Calculated properties

Task: estimate the PBEsol result for ErB2C (space group Pmma).
Answer: formation energy -0.47 eV/atom

Q: What does r2SCAN give for Ni$_{2}$AuIn$_{4}$ (space group R$\bar{3}$m, #166)?
A: The elastic constant C33 is 138.8 GPa, the elastic constant C44 is 43.14 GPa, the Poisson's ratio (Hill average) is 0.356, the longitudinal speed of sound in a polycrystal is 3.756 km/s, the transverse speed of sound in a polycrystal is 1.774 km/s and the elastic Debye temperature is 220.1 K.

Q: What does r2SCAN give for ordered CdS$_{0.75}$Te$_{0.25}$ (space group Pm, #6)?
A: The mean electron effective mass is 0.14 m_e.

Q: What does HSE06 give for SrZn$_{2}$Sn$_{2}$ (space group P2$_{1}$/m, #11)?
A: The formation energy is -0.39 eV/atom.

Task: estimate the r2SCAN result for NaZnPbSb (space group F$\bar{4}$3m, #216).
Answer: formation energy -0.02 eV/atom

Task: estimate the rev-vdW-DF2 result for ordered Ba$_{0.5}$Sr$_{0.5}$Zr$_{0.5}$Ti$_{0.5}$O$_{3}$ (space group F$\bar{4}$3m, #216).
Answer: calculated band gap 2.31 eV

Q: What does HSE06 give for V8CrMo3 (space group C2/m) (+1% biaxial strain in the (100) plane)?
A: The density of states within about 0.4 eV of the Fermi level is 0.855 states/eV per atom, the energy relative to the unstrained cell is 2.697 meV/atom and the mean in-plane stress, positive in tension is 3.177 GPa.

Task: estimate the RPA@r2SCAN result for Sb$_{2}$SSe$_{2}$ (space group R3m, #160).
Answer: formation energy -0.25 eV/atom

Q: What does MACE-MPA-0 (machine-learned potential) give for Sc$_{3}$Ga (space group Pm$\bar{3}$m, #221)?
A: The longitudinal speed of sound in a polycrystal is 5.705 km/s, the transverse speed of sound in a polycrystal is 3.471 km/s and the elastic Debye temperature is 411.9 K.

Task: estimate the mBEEF result for CuCo$_{2}$Al$_{3}$ (space group I4/mmm, #139) (+6.75% shear deformation between [100] and [001]).
Answer: density of states within about 0.4 eV of the Fermi level 0.469 states/eV per atom

Q: What does GLLB-SC give for NaAg2AlCl6 (space group R3) (+1.6% biaxial strain in the (10-10) plane)?
A: The calculated band gap is 5.20 eV.

Task: estimate the rev-vdW-DF2 result for GaSeBr$_{7}$ (space group Pc, #7) (-1% uniaxial strain parallel to [100]).
Answer: hole mass (harmonic mean over directions) 2.562 m_e

Q: What does MACE-MPA-0 (machine-learned potential) give for Tl$_{2}$BiSbO$_{8}$ (space group Immm, #71)?
A: The formation energy is -1.06 eV/atom.

Q: What does r2SCAN+D3(BJ) give for C$_{8}$H$_{32}$N$_{4}$O$_{16}$P$_{4}$ (space group I$\bar{4}$, #82) (P = 4 GPa)?
A: The change in volume is -13.01 %.

Q: What does PBEsol give for VRu7 (space group Fm-3m) (on the lattice of VNi7) (remark: doubtful)?
A: The density of states within about 0.2 eV of the Fermi level is 0.771 states/eV per atom.

Task: estimate the SevenNet-l3i5 (machine-learned potential) result for Fe$_{6}$InGa$_{3}$Al$_{2}$ (space group Cm, #8) (remark: doubtful: it relaxed to a cell whose proportions differ from the given one's by over 8%).
Answer: lowest optical phonon at the zone centre (negative if imaginary) -81.41 cm⁻¹

Q: What does MACE-MPA-0 (machine-learned potential) give for ordered TaW$_{0.2}$Mo$_{0.8}$ (space group P4/mmm, #123)?
A: The elastic constant C44 is 53.17 GPa, the Poisson's ratio (Hill average) is 0.367, the longitudinal speed of sound in a polycrystal is 5.156 km/s, the transverse speed of sound in a polycrystal is 2.360 km/s and the elastic Debye temperature is 308.4 K.

Q: What does HSE06 give for SrCd$_{2}$H$_{6}$ (space group C2/m, #12)?
A: The calculated smallest direct gap is 2.886 eV.

Task: estimate the PBEsol result for Hg$_{2}$Cd$_{5}$S$_{7}$ (space group I$\bar{4}$m2, #119).
Answer: formation energy -0.52 eV/atom

Q: What does HSEsol give for chromium titanium aluminum carbide (space group P6$_{3}$/mmc, #194) (remark: doubtful)?
A: The volume is 11.2 Å³/atom.

Task: estimate the r2SCAN result for ordered Ge$_{1.25}$Si$_{1.75}$C (space group Pm, #6) (P = 5 GPa).
Answer: lattice constant a 7.016 Å, lattice constant b 3.457 Å, lattice constant c 10.47 Å, density 4.215 g/cm³, mean distance to the nearest neighbour 2.053 Å and shortest distance from Si to its first shell of neighbours 1.881 Å

As measured, Mg0.5Zn0.5O (alloy, P63mc) has a band gap of 4.5 eV (film).
Task: estimate the DD-RSH-CAM result for ordered Mg$_{0.5}$Zn$_{0.5}$O (space group I$\bar{4}$2d, #122) (ε$_{biax}$ = +1.5% in the (001) plane).
Answer: calculated smallest direct gap 5.262 eV

Q: What does HSE06 give for cadmium hexafluorozirconate (space group P$\bar{3}$1c, #163) (ε$_{biax}$ = -0.5% in the (0001) plane)?
A: The lattice constant a is 5.562 Å, the lattice constant c is 10.23 Å, the density is 3.847 g/cm³, the mean distance to the nearest neighbour is 2.042 Å, the shortest distance from Cd to its first shell of neighbours is 2.244 Å and the longest distance from Cd to its first shell of neighbours is 2.244 Å.

Q: What does MACE-MPA-0 (machine-learned potential) give for Fe$_{2}$Ni$_{9}$As (space group P4/mmm, #123)?
A: The bulk modulus is 201 GPa.

Task: estimate the PBEsol result for Rh$_{3}$CoCu$_{6}$Al$_{2}$ (space group Cm, #8).
Answer: volume 12.3 Å³/atom

Q: What does PBEsol+DMFT give for TiSiP (space group P4/nmm, #129)?
A: The calculated band gap is 0.00 eV.

Task: estimate the LAK result for Na$_{2}$SiAsP (space group Ima2, #46) (remark: doubtful: it includes the strain energy of another functional's geometry).
Answer: formation energy -0.47 eV/atom

Measurements on Mg2GeSe4 (orthorhombic, Pnma) find a band gap of 2.02 eV (single crystal).
Task: estimate the HSE06 result for Mg$_{2}$GeSe$_{4}$ (space group Fd$\bar{3}$m, #227).
Answer: calculated band gap 0.19 eV

Q: What does r2SCAN give for MoIr$_{3}$Co$_{2}$ (space group P$\bar{6}$m2, #187) (in the MoCu$_{3}$Co$_{2}$ lattice)?
A: The net magnetic moment is 0.74 μB/atom.

Q: What does r2SCAN give for iron trigallide (space group P4$_{2}$/mnm, #136)?
A: The mean electron effective mass is 0.95 m_e.

Task: estimate the r2SCAN result for RbPH (space group P1, #1).
Answer: hole mass (harmonic mean over directions) 2.239 m_e, shear modulus (Hill average) 4.12 GPa, Young's modulus (Hill average) 11.10 GPa, Poisson's ratio (Hill average) 0.345 and longitudinal speed of sound in a polycrystal 2.773 km/s

Measurements on unstrained Cu2CdSnS4 (I-42m) find an optical gap of 1.37 eV.
Task: estimate the SCAN0 result for stannite Cu2CdSnS4 (space group I-42m) (+1% uniaxial strain along [110]).
Answer: calculated band gap 1.99 eV